Calculated properties

- Sc4In2BN7 [I4mm]: r2SCAN meta-GGA V/N 11 Å³/atom
- RuO4 [C2/c], (100) plane strained biaxially by -3%: SCAN calculated lowest direct bandgap 2.552 eV
- LaAu2Si2 [P4/nmm]: r2SCAN meta-GGA ΔH_f -0.7 eV per atom
- NbFe2Ni5 [I4/mmm]: r2SCAN meta-GGA V/N 12 Å³/atom
- C5H5FBrN [P21/m]: r2SCAN+D3(BJ) V/N 12 Å³/atom
- In [I4/mmm]: PET-OMat-S (machine-learned potential) V/N 27 Å³/atom; vs measured: volume 25.49 Å³/atom (diffraction)
- ZrNbTa2Ge2 [P4mm]: HSE06 hybrid DFT near-Fermi-level density of states (DOS, window half-width ≈ 0.2 eV) 0.314 states/eV per atom
- AgLi2AcBi2 [P-3m1]: SevenNet-0 (machine-learned potential) (remark: without LO-TO splitting) ω_max(Γ) 254 1/cm
- CaPdSn2 [Cmcm], at 4 GPa: r2SCAN meta-GGA unit cell dimension a 4.404 angstrom, b-axis lattice constant 10.94 angstrom, unit-cell parameter c 7.325 angstrom, density ρ 7.224 g/cc, nearest-neighbor distance averaged over all atoms 2.817 angstrom, shortest Ca nearest-neighbour distance 3.000 angstrom; vs measured: CaPdSn2 (Cmcm): a = 4.427, b = 11.138, c = 7.456 Å (X-ray diffraction, on the paper's own axes)
- ScTiP2 [P4/mmm]: GGA-PBEsol V/N 16 Å³/atom
- CoAu4Cu3 [Pmmm]: GGA-PBEsol near-Fermi-level density of states (DOS, window half-width ≈ 0.2 eV) 0.629 states/eV per atom, spin polarisation in the vicinity of the Fermi level -58.66 %, largest single-site spin moment (m_max) 1.634 μB
- Si5GeC4 [Imm2], under uniaxial strain of +1% in the [100] direction: LAK near-Fermi-level density of states (DOS, window half-width ≈ 0.2 eV) 0.068 states/eV per atom
- Ba5Sb2OTe [P4/mmm], on the lattice of Ba5Sb2OSe: DFT-LDA calculated band gap 0.4 eV
- Pd3InSn3Bi [Pmm2], at 4.5 GPa: GGA-PBEsol near-Fermi-level density of states (DOS, window half-width ≈ 0.2 eV) 0.403 states/eV per atom
- HgIrF6 [R-3]: GGA-PBEsol V/N 14 Å³/atom
- C5H5Cl3Hf [P21/m], at 1.5 GPa: r2SCANh calculated lowest direct bandgap 4.921 eV
- Hg3ZnSTe3 [R3m]: GGA-PBEsol C44 13.33 GPa, polycrystalline Poisson's ratio ν (Hill average) 0.353, polycrystalline longitudinal sound velocity 3.009 km/s, polycrystalline shear wave velocity 1.434 km/s, elastic-constant Debye temperature T_D 153.6 K
- Ca2SiO4 [I4/mmm], at 16 GPa: r2SCAN meta-GGA Hill-averaged shear modulus G_H 134.9 GPa, E_Hill 341.8 GPa, C11 407.0 GPa, C12 152.2 GPa, C13 159.6 GPa; vs measured: Ca2SiO4 (phase not stated) at ambient pressure: Young's modulus 140 GPa
- GdAgOTe [P4/nmm]: optB86b-vdW+U calculated band gap 1.4 eV
- Ba2CuAg3O4 [C2/m]: GGA-PBEsol V/N 17 Å³/atom
- HgCoC4N4Se4 [I-4], +1.6% biaxial strain in the (001) plane: TPSS largest single-site spin moment (m_max) 2.531 μB
- C4Cl3CoO4Si [R3], at 3 GPa: HSE06+D3 calculated band gap 5.3 eV
- Hf2Zr2S7Se [P3m1], under uniaxial strain of -1% in the [0001] direction: HSE06+D3 average strain perpendicular to the loading direction 0.032 %
- Pt7Ni3 [C2/m], alternating spin-up and spin-down (010) planes: GGA-PBEsol calculated band gap 0.0 eV